Al4BaSe7 (space group Pc, #7), neutral native Se interstitial, 24-atom host supercell, chemical potentials taken from the elemental phases | LAK (remark: doubtful: it includes the strain energy of another functional's geometry) | energy of formation 1.73 eV
In2NP (space group Pmm2, #25) | PBE0 | calculated E_gap (HOMO-LUMO) 0.017 eV
(001)-oriented INZn2 surface (space group Pnma, #62), film 11.8 angstroms in thickness | HISS (remark: doubtful: it includes the strain energy of another functional's geometry) | surface energy per unit area 0.78 J/m2
Cu4In3Sn (space group Pmm2, #25), neutral Cu vacancy defect (next to 2 Cu, 3 In and 4 Sn), 32-atom host supercell, chemical potentials taken from the elemental phases | SevenNet-0 (machine-learned potential) | energy of formation 0.09 eV
(100)-oriented CaSi2Zn2 surface (space group I4/mmm, #139), film 4.2 angstroms in thickness | LDA (remark: doubtful: it includes the strain energy of another functional's geometry) | surface energy per unit area 1.08 J/m2
Pb3SnSe4 (space group C2/m), (010) surface, 8.6 Å film | HISS+SOC | calculated E_gap 1.19 eV
AuIn2Pd (space group P-3m1, #164) | BLYP (remark: doubtful: it includes the strain energy of another functional's geometry) | ΔH_f -0.25 eV atom⁻¹
Mg2Au3Bi (space group P4/mmm), (101) surface, 15.8 Å film | optB88-vdW (remark: doubtful: it includes the strain energy of another functional's geometry) | surface energy per unit area 1.03 J/m2
NbRh (space group P4/mmm, #123), Pd at the Rh position, dopant: Pd, 25% | LDA | density of electronic states g(E) within roughly 0.4 eV on either side of the Fermi level 0.790 states/eV per atom
LaN2OTa (space group Fmm2, #42) | HSEsol | calculated largest energy gap near the Fermi level 1.771 eV | calculated E_gap (HOMO-LUMO) 1.771 eV; vs experiment: LaN2OTa (monoclinic perovskite, C2/m): band gap = 1.95 eV (powder, UV-vis diffuse reflectance)
AlI4Tl (space group P2_1/c, #14), neutral antisite Al on the Tl sublattice, calculated in a cell of 24 atoms | GW (G0W0 from PBE) | calculated largest energy gap near the Fermi level 4.533 eV | calculated E_gap (HOMO-LUMO) 4.533 eV
RuPdGa2 (space group Fm-3m), (110) surface, 6.4 Å film | HSE06 (remark: doubtful: it includes the strain energy of another functional's geometry) | surface energy per unit area 1.35 J/m2
ordered Hg0.4Zn0.6S0.8Se0.2 (space group I-4m2, #119), neutral antisite Se on the Hg sublattice, 30-atom host supercell, chemical potentials taken from the elemental phases | r2SCAN+SOC (remark: doubtful: it includes the strain energy of another functional's geometry) | energy of formation 2.15 eV
(110)-oriented CoRu3Si5W surface (space group P4mm, #99), film 8.2 angstroms in thickness | HSE06 | calculated E_gap 0.00 eV
As3GaIn5P3 (space group Pm, #6), neutral antisite Ga on the P sublattice (site 2 of 3), calculated in a cell of 24 atoms | LDA | calculated E_gap (HOMO-LUMO) 0.000 eV
AgSe9Zn8 (space group Cm, #8), middle dopant pair | LDA (remark: doubtful: it includes the strain energy of another functional's geometry) | pair interaction energy E_int (negative values indicate attraction) -0.045 eV